First-principles data

- tetragonal Bi₂OS₂ (space group P4/nmm, no. 129), nanosheet, 1 layer: optB88-vdW ionization energy 5.27 eV
- monoclinic ordered MgSe₀.₂₅Te₀.₇₅ (space group Cm, no. 8), (010)-oriented surface, 11.3 Å film: HSEsol ionization energy 6.47 eV
- rutile TiO2 (space group P42/mnm), (001) surface, 5.8 Å film: GGA-PBEsol ionization energy 6.79 eV [lab value: ionisation energy = 7.57 eV (single crystal, (001) face, UPS work function plus XPS valence-band edge)]
- SnGeSeTe (space group R3m), (11-20) surface, 6.3 Å film: LDA ionization energy 4.71 eV